DFT results

According to r2SCAN50, monoclinic Pb5S3SeSnTe2 (Pm, No. 6) (remark: doubtful: it includes the strain energy of another functional's geometry) has a mixing energy relative to SnPb5SeTe5 and SnPb5SeS5 in the Pm structure of 33.53 meV per atom. At the WC level, defect chalcopyrite Al2CdS4 (I-4, No. 82) shows a calculated largest Eg near the Fermi energy of 2.657 eV and a calculated HOMO-LUMO energy gap ΔEHL of 2.657 eV. Measurements on it find a band gap of 3.82 eV (single crystal, 295 K, transmittance and reflectance). At the PBEsol+DMFT level, tetragonal AsPd5V (P4/mmm, No. 123) shows a largest long-lived d-shell local moment in the paramagnetic state of 2.334 μ_B and a max. instantaneous d moment of 2.742 μ_B. At the DFT-r2SCAN level, a (10-11) slab of hexagonal Co6Ge6Sc (P6/mmm, No. 191) (3.8 Å thick) shows a calculated energy gap of 0.0 eV. According to DFT-PBEsol, Pt2GaSi (P21/m) has a density of states within about 0.4 eV of the Fermi energy of 0.231 states/eV per atom. At the DFT-r2SCAN level, neutral C at an interstitial site (C_i) in hexagonal Fe3GaSi2 (P6/mmm, No. 191) (36-atom host supercell) shows a largest displacement of a host atom of 0.405 angstrom. According to DFT-r2SCAN, tetragonal AsGe5La8 (I-4, No. 82) has a cell parameter a of 9.370 angstrom and a lattice constant c of 9.357 angstrom. At the LC-ωPBE level, CoSb2-type P2Rh shows a calculated energy gap of 5.2 eV. In the lab, P2Rh (P21/c) shows an optical gap of 1.0 eV (powder, 298 K, approximate, diffuse reflectance). At the MEAM (force field) level, a (110) slab of tetragonal Cu4Pd5 (I4/mmm, No. 139) (17.0 Å thick) shows a surface energy of 1.6 J/m². At the r2SCAN+rVV10 level, substitutional Zn on the Tl site (ZnTl) in cubic AgCl6PdTl2 (Fm-3m, No. 225) (1 out of 8) shows a substitution energy E_sub of 3.1 eV. According to DFT-PBEsol, rhombohedral O8V2Zn3 (R-3m, No. 166) has an elastic-constant Debye temperature TD of 475.2 K. According to DFT-PBEsol, a (110) slab of Heusler GaMnRu2 (6.3 Å thick) (remark: not the ground state) has a net magnetization of 0.7 μ_B/atom. At the DFT-HSE06 level, a (110)-oriented film of AgLa5Zn4 (thickness ≈ 8 Å, Au substituted for the outermost Ag) shows a density of states within about 0.2 eV of the Fermi energy of 0.645 states/eV per atom. According to DFT-PBEsol, the neutral As self-interstitial (As_i) in tetragonal AsSr2 (I4/mmm, No. 139) (30-atom host supercell) (remark: doubtful) has a total magnetization of the cell of 0.997 μ_B. According to DFT-r2SCAN, monoclinic In6PSb5 (C2/m, No. 12) has a mean atomic volume of 27 A^3/atom. At the MACE-MPA-0 (machine-learned potential) level, substitutional Cd on the Mg site (CdMg) in hexagonal Cu3GeMg2 (P63/mmc, No. 194) (1 out of 12) shows a substitution energy E_sub of 0.5 eV. According to PET-OMat-S+D3(BJ) (machine-learned potential), a (100) slab of monoclinic ordered Cd0.6Zn0.4S (C2, No. 5) (4.5 Å thick) has a surface energy of 0.8 J/m². At the HSE12 level, a neutral Pd monovacancy (VPd) (site 2 of 2) in rhombohedral GePd4Se8 (R-3m, No. 166) (26-atom host supercell) shows a density of states within about 0.4 eV of the Fermi energy of 0.253 states/eV per atom. According to DFT-PBEsol, monoclinic Ag2Al2CdHg3S8 (C2, No. 5) has a mean atomic volume of 23 A^3/atom. At the DFT-r2SCAN level, substitutional Ag on the In site (AgIn) in triclinic Ca8In2Pt (P-1, No. 2) (1 out of 6) shows a substitution energy E_sub of 1.1 eV. According to rVV10, trigonal GeInTe3 (P-31m, No. 162) (remark: without LO-TO splitting) has an ω_max(Γ) of 260 cm-1. At the DFT (LDA) level, a (110) slab of tetragonal HfMn2Nb (P4/mmm, No. 123) (8.7 Å thick) shows a net magnetization of 0.4 μ_B/atom. According to GW (G0W0@r2SCAN), monoclinic Se2Te (C2/m, No. 12) has a calculated lowest direct band-gap energy E_dir of 1.101 eV. At the rev-vdW-DF2 level, a (001) slab of monoclinic Au3Ge2Sn2 (C2/m, No. 12) (12.5 Å thick) (remark: doubtful) shows a density of states within about 0.2 eV of the Fermi energy of 0.485 states/eV per atom. At the DFT-PBEsol level, Zn5CdS2SeTe3 (Cm) shows a heat of formation of -0.5 eV per atom. According to DFT-r2SCAN, tetragonal Br5RbSn2 (I4/mcm, No. 140) has a heat of formation of -1.3 eV per atom. At the DFT-PBEsol level, monoclinic Mn2O8SnSr2 (C2/m, No. 12) (remark: doubtful) shows an effective mass of electrons of 1.93 m₀. At the DFT-r2SCAN level, the (11-20) surface of NaAg2TlSe2 (P-3m1) (11.1 Å film) shows a surface energy of 0.4 J/m². At the DFT-HSE06 level, a neutral N interstitial in In6Al2N5P3 (Cm) (32-atom cell) shows a density of states within about 0.4 eV of the Fermi energy of 0.081 states/eV per atom. According to BLYP, the (110) surface of NbNiAl2 (P4/mmm) (10.1 Å film) has a calculated energy gap of 0.0 eV. According to rVV10, monoclinic AlNaP2Se6 (C2, No. 5) has a heat of formation of -0.5 eV per atom. According to r2SCAN+D3(BJ)-ATM, a neutral Se monovacancy (VSe) (site 5 of 8) in trigonal Hf4Se8Te2Zr (P3m1, No. 156) (45-atom cell, μi = μi(pure element)) has a formation enthalpy of 3.6 eV.